Ta₃Nb₃CN₂ [P3m1] / PET-OMAD-S (machine-learned potential) / modulus of rigidity (Hill average) 90.74 GPa / Hill Young's modulus EH 241.2 GPa / C11 385.6 GPa / C12 133.2 GPa / C13 172.1 GPa / C33 390.3 GPa
SrSnTeO6 [P312] / PBEsol / lowest optical phonon frequency at Γ (imaginary shown as negative) 124.3 cm-1 / direction-averaged optical dielectric constant 3.522 / orientationally averaged refractive index in the long-wavelength limit 1.877 / double refraction (ne − no) -0.187
KZrF₅ [Immm] / BLYP+U / total (electronic + ionic) dielectric constant 7.1
V6Pd2CuAu [Amm2] / r2SCAN+SOC / formation enthalpy -0.14 eV atom⁻¹
CaY₂Pt₃ [P4/mmm], with the lattice vectors of CaSc₂Pt₃ / OFR2 / DOS within ~0.2 eV of EF 0.428 states/eV per atom
CaAg₂ [Imma] / r²SCAN / cell length a 4.678 Å / cell length b 7.284 Å / cell parameter along the c axis 8.115 Å / ρ_calc 6.146 g/cc / mean nearest-neighbor separation 2.902 Å / shortest Ag nearest-neighbour distance 2.738 Å [experiment: a = 4.68, b = 7.26, c = 8.14 Å (diffraction, on the paper's own axes)]
Mg₂PbGeN₄ [Pmn2₁], with the lattice vectors of Mg₂SnGeN₄ / PBEsol (remark: without LO-TO splitting) / top zone-centre optical mode 730 cm-1
Pt₃Rh [P6̄m2] / LDA / formation enthalpy 0.03 eV atom⁻¹
Y3Rh2Ag [P4/mmm], -0.75% biaxial strain in the (001) plane / PET-OMAD-S (machine-learned potential) (remark: without LO-TO splitting) / top zone-centre optical mode 184 cm-1
Ba₂Lu₂O₅ [P4/mmm], (001) in-plane biaxial strain of +3% / r2SCAN+D4 (remark: without LO-TO splitting) / top zone-centre optical mode 750 cm-1
TaN [P6₃/mmc] / BEEF-vdW / DOS within ~0.4 eV of EF 0.181 states/eV per atom
ZrPd3 [Pm-3m] / optB86b-vdW / volume 15.9 Å^3/atom [experiment: ZrPd3 (P63/mmc): volume 15.74 Å³/atom (diffraction)]
In₂Ga₂PAs₃ [P3m1], +1.2% [0001] uniaxial strain / r²SCAN (remark: doubtful: the gap is so narrow that the bands may be crossed or inverted) / calculated Eg 0.10 eV
LaY₅Mo₂O₁₂ [P1] / r²SCAN / volume 14.5 Å^3/atom
AuGaTeSe [I2₁2₁2₁] / HSE06 / harmonic average of the effective mass of holes over crystal directions 0.085 m₀
KGaPH [P3m1] / rMS-RPBEl (remark: doubtful) / harmonic average of the effective mass of holes over crystal directions 0.263 m₀